DFT results

* Au$_{3}$Ag intermetallic (Cmmm), Cu$_\text{Ag}$, site fraction 1/8: GAM (remark: doubtful: it includes the strain energy of another functional's geometry) substitutional energy 0.21 eV
* strontium molybdenum nickel phosphide (SrMoNiP$_{2}$) (I-4m2): DFT-r2SCAN E$_{form}$ -0.86 eV atom⁻¹
* Ag$_{2}$CdP$_{2}$S$_{6}$ (C2/c): HSE03 computed energy band gap 2.76 eV [expt.: band gap 2.49 eV (298 K, diffuse reflectance)]
* scandium cobalt chloride (Sc$_{7}$CoCl$_{12}$) (R-3), Ca$_\text{Sc}$ (next to 5 Cl and 1 Co), site fraction 1/14: r²SCAN+rVV10 (remark: doubtful: it includes the strain energy of another functional's geometry) substitutional energy -0.06 eV
* orpiment (As2S3) (P21/c), Cd substituting for As (site 2 of 2), 1 in 16: HSE06+D3(BJ) computed largest E$_{g}$ near the Fermi energy 1.277 eV, computed HOMO-LUMO energy gap ΔE$_{HL}$ 0.963 eV, net spin magnetic moment per cell 1 Bohr magnetons, largest local spin magnetic moment μ$_{spin}$ 0.288 Bohr magnetons [expt.: undoped As2S3 (monoclinic alpha (orpiment), P21/c): band gap 2.7 eV (optical absorption)]
* La2Ir2Ni (C2/m): HISS electronic density of states near the Fermi level (within about 0.4 eV) 0.388 states/eV per atom
* Mg2Ta2Ir3 (R-3m), neutral Ir vacancy (11-fold site), 28-atom cell, from the pure elements: DFT-r2SCAN defect formation energy 3.54 eV
* Ba$_{2}$Pt$_{3}$PdGa$_{4}$ intermetallic (C222), Ge$_\text{Ga}$ (site 3 of 3), site fraction 1/12: PET-OMAD-S (machine-learned potential) substitutional energy -0.04 eV
* Zr2InAl (P4/mmm), (110) surface, 8.6 Å film: HISS (remark: doubtful: it includes the strain energy of another functional's geometry) surface energy σ 1.57 J/m^2
* silver zinc aluminum sulfide (AgZn$_{2}$AlS$_{4}$) (I-42m), Ga$_\text{Al}$, site fraction 1/4: DFT-HSE06 computed largest E$_{g}$ near the Fermi energy 3.000 eV, computed HOMO-LUMO energy gap ΔE$_{HL}$ 3.000 eV
* Rh3CoAl4 (P4/mmm): PBEsol+DMFT long-time d-shell moment in the paramagnet (maximum over sites) 0.260 Bohr magnetons, maximum instantaneous local moment of a d shell 1.357 Bohr magnetons
* HgSb$_{2}$Se$_{2}$Cl$_{2}$ (C2/m): DFT-HSE06 computed energy band gap 1.55 eV
* Ba4Rh2AgAuN2 (I4/mmm): DFT-PBEsol volume per atom 24.1 Å3/atom
* niobium aluminum carbide (Nb$_{4}$AlC$_{3}$) (P6$_{3}$/mmc), Mo$_\text{Nb}$ (3-fold site), x_Mo = 4.17%: DFT-r2SCAN electronic density of states near the Fermi level (within about 0.4 eV) 0.320 states/eV per atom
* Mg14InGa (P4/mmm), neutral Mg vacancy (site 3 of 5), 64-atom cell: DFT (LDA) (remark: doubtful) electronic density of states near the Fermi level (within about 0.4 eV) 0.359 states/eV per atom
* La$_{5}$YNi$_{4}$Au$_{4}$ intermetallic (P-1): DFT-r2SCAN electronic density of states near the Fermi level (within about 0.4 eV) 0.699 states/eV per atom, ΔH$_{mix}$ relative to La$_{3}$Ni$_{2}$Au$_{2}$ (C2/m) and Y$_{3}$Ni$_{2}$Au$_{2}$ (C2/m) 9.122 meV/atom